DFT results

| compound | space group | case | functional | remark | result | observed |
|---|---|---|---|---|---|---|
| 3C-carborundum | - | +1% equibiaxial strain in (111) | CHGNet 0.3.0 (machine-learned potential) | - | energy relative to the unstrained structure 2.130 meV/atom; direction-averaged in-plane stress σip (positive for tension) 3.435 GPa | - |
| PbAs2Sb2O9 | No. 139 | pressurized to 10 GPa | r²SCAN+rVV10 | doubtful | density of states within about 0.4 eV of the Fermi energy 0.065 states/eV per atom | - |
| TaTiSr2O6 | No. 123 | - | r2SCAN meta-GGA | doubtful: it includes the strain energy of another functional's geometry | formation energy from the elements -3.4 eV/atom | - |
| WReO6 | P4/mmm | - | DFT (PBE) | doubtful: it includes the strain energy of another functional's geometry | energy relative to the P4/mbm ordering -0.105 meV/atom | - |
| ordered PbHf0.5Ti0.5O3 | No. 123 | - | HSE06 hybrid DFT | - | calculated direct gap Eg,dir 2.841 eV | - |
| TaHfGeO6 | No. 44 | pressurized to 15 GPa | PET-OMat-S (machine-learned potential) | - | volume 10 Å^3/atom | - |
| VTaF | No. 8 | - | RPBE | - | density of states within about 0.2 eV of the Fermi energy 0.503 states/eV per atom; avg. Fermi velocity vF 3.804 10⁵ m/s | - |
| omega-titanium | - | - | rev-vdW-DF2 | - | lowest zone-centre optic mode frequency (negative when imaginary) 126.5 cm^-1 | - |
| AlB2-type holmium diboride | - | - | PBE+U | - | volume 12 Å^3/atom | volume 11.85 Å³/atom (diffraction) |
| SnSi5C6 | No. 156 | ε_biax = -3.6% in the (10-10) plane, all other strains zero | DFT (PBEsol) | - | mean nearest-neighbour (NN) spacing 1.850 angstrom; minimum first-shell distance around Sn 2.004 angstrom; d_max from Sn to its first coordination shell 2.110 angstrom | - |
| Ru2NiSi6 | I4/mmm | - | DFT (PBE) | - | volume 15 Å^3/atom | - |
| ordered In0.5Al0.125Ga0.375P0.75As0.25 | No. 6 | -0.8% equibiaxial strain in (001) | HSE06@PBE | - | calculated electronic band gap 0.9 eV | - |